1. Sr₈AuN₄ [R3̄m, #166]: GGA-PBEsol volume 27.7 A^3/atom
2. Cu₃In [Pmmn, #59]: BEEF-vdW volume 14.9 A^3/atom
3. La₂Pd [Pnma, #62]: GGA-PBEsol volume 27.5 A^3/atom
4. Be₄Hg₃S₆Se [R3m, #160]: PET-OMat-S (machine-learned potential) volume 19.7 A^3/atom
5. TaNbAsN [Cm, #8]: r2SCAN meta-GGA volume 14.0 A^3/atom
6. Co₂AgSn₄ [R3̄m, #166]: r2SCAN meta-GGA volume 19.5 A^3/atom
7. Ca4SiGeO8 [Cmmm]: rigid-ion Morse (force field) volume 11.4 A^3/atom
8. ε-TaN [P6̄2m, #189]: MACE-MPA-0 (machine-learned potential) volume 11.2 A^3/atom; vs measured: volume = 11.34 Å³/atom (diffraction)
9. P₂Se₅ [C2/m, #12]: rev-vdW-DF2 volume 23.0 A^3/atom; vs measured: P2Se5 (P21/c): volume = 26.97 Å³/atom (295 K, diffraction)
10. Ni₆Al₅Si [Cmmm, #65]: GGA-PBEsol volume 11.6 A^3/atom
11. Au₅Mn₂Sb [I4/mmm, #139]: GGA-PBEsol volume 17.2 A^3/atom
12. WTi₂VO₈ [P2/m, #10]: CHGNet 0.3.0 (machine-learned potential) volume 11.2 A^3/atom
13. Ta₂FeSi₂ [P4/mbm, #127], at 6 GPa: r2SCAN meta-GGA volume 13.8 A^3/atom
14. Nb₄W₂Ta₃ [P3̄m1, #164]: PET-OMat-S (machine-learned potential) volume 17.7 A^3/atom
15. CaCuAsF [P4/nmm, #129]: r²SCAN+D3(BJ)-ATM volume 16.1 A^3/atom
16. TaW₇ [I4/mmm, #139]: GFN1-xTB (tight binding) volume 16.6 A^3/atom